DFT results

When ilmenite-type LiNbO3 in R-3 is calculated with vdW-DF-cx (remark: doubtful: it includes the strain energy of another functional's geometry), the structural energy difference relative to the C2/m form is -46.46 meV atom⁻¹.
As measured, unstrained LiF (cubic, Fm-3m) has a static permittivity of 8.9. We ran DFT (PBEsol) on the lithium fluoride LiF (+1.6% [001] uniaxial strain, lateral dimensions fixed) and found that its total (electronic + ionic) dielectric constant is 10.0.
When TiCo2Be intermetallic in Fm-3m ((110) in-plane biaxial strain of +2.25%, no out-of-plane cell relaxation) is calculated with PET-OMat-S (machine-learned potential), the E_strain is 14.04 meV atom⁻¹ and the average of the two in-plane principal stresses (tension taken as positive) is 8.691 GPa.
When the tungsten zirconium sulfide WZrS4 in P-6m2 ((0001)-plane biaxial strain: -1.5%) is calculated with PBE+D3(BJ), the E_strain is 6.269 meV atom⁻¹ and the average of the two in-plane principal stresses (tension taken as positive) is -3.589 GPa.
We ran DFT (PBE) on ZrRuC in P-62m (-2.4% biaxial strain in the (11-20) plane) and found that its density of states within about 0.2 eV of the Fermi energy is 0.512 states/eV per atom, its E_strain is 21.62 meV atom⁻¹ and its average of the two in-plane principal stresses (tension taken as positive) is -11.00 GPa.
When the strontium aluminum tin oxide SrAl2SnO6 in I-42m is calculated with DFT (PBE), the electron effective mass m* is 0.33 m₀.
When montroydite (HgO) in Pnma (+1.5% [001]/[100] shear strain) is calculated with PBE+D3(BJ), the computed direct gap Eg,dir is 1.479 eV.
We ran MACE-MPA-0 (machine-learned potential) on the magnesium cadmium zinc oxide MgCd3Zn2O6 in P3m1 (12% unlike-species pairs, P3m1 ordering) and found that its mean atomic volume is 14.6 Å³/atom.
In the lab, Pd (Fm-3m) shows a bulk modulus of 180 GPa (fcc). We ran DFT (PBE) on Pd and found that its incompressibility is 168 GPa.
When half-Heusler TiCoSb in F-43m (+2.4% biaxial strain in the (111) plane, other dimensions held) is calculated with GW (G₀W₀@PBE), the computed electronic band gap is 1.29 eV.
When the yttrium aluminum oxide Y3AlO6 in Cm is calculated with DFT (PBE), the average distance from the Y site to its first coordination shell is 2.256 angstrom.
Experimentally, Li2MgMn3O8 (P4332) has a net moment of 0.643 μB/atom (roughly, at 1.8 K, by magnetisation measurements, on a polycrystal). When the lithium magnesium manganese oxide Li2MgMn3O8 in R-3m (under uniaxial strain of -1.2% in the [0001] direction) is calculated with DFT (PBEsol), the total magnetic moment per atom is 0.64 μ_B/atom.
We ran DFT-LDA on GaAlPSb in Pmm2 and found that its lowest zone-center optical phonon frequency (negative if imaginary) is 74.06 1/cm.
We ran rev-vdW-DF2 on Ge2Si3C3Sn2 in P3m1 and found that its formation energy is 0.26 eV per atom.
When PbSiP2 in R3m (P = 3 GPa) is calculated with rev-vdW-DF2, the mean atomic volume is 24.1 Å³/atom.
We ran DFT (PBEsol) on rock-salt CdO (remark: doubtful) and found that its Hill-averaged Poisson ratio is 0.354 and its polycrystalline P-wave velocity is 5.069 km/s.
When spinel CoFe2O4 in Fd-3m is calculated with r2SCAN meta-GGA, the largest single-site spin moment (m_max) is 3.946 μ_B.
When a 2D form of HfTiS2Se2 is calculated with DFT (PBEsol), the E_vac − EF is 5.42 eV.
When Co3NiAl4 intermetallic in R3 is calculated with PET-OMat-S (machine-learned potential), the mean atomic volume is 12.2 Å³/atom.
In the lab, unstrained Ta5Ge3 (α, I4/mcm) shows a band gap of 0 eV (metallic, no gap). We ran DFT (PBEsol) on the tantalum germanide Ta5Ge3 in I4/mcm ((001)-plane biaxial strain: -0.5%) and found that its computed electronic band gap is 0.00 eV.
We ran DFT (PBEsol) on WNb3 in P4/mmm and found that its mean atomic volume is 16.9 Å³/atom.
We ran DFT (PBEsol) on HfFe2 in Fd-3m (remark: doubtful) and found that its density of states within about 0.2 eV of the Fermi energy is 0.817 states/eV per atom.
When Mg2CuZnO4 in P4mm is calculated with MACE-MPA-0 (machine-learned potential), the lowest zone-center optical phonon frequency (negative if imaginary) is 106.9 1/cm.
When CsRbPdHgI6 in P4/nmm is calculated with MACE-MPA-0 (machine-learned potential), the mean atomic volume is 45.6 Å³/atom.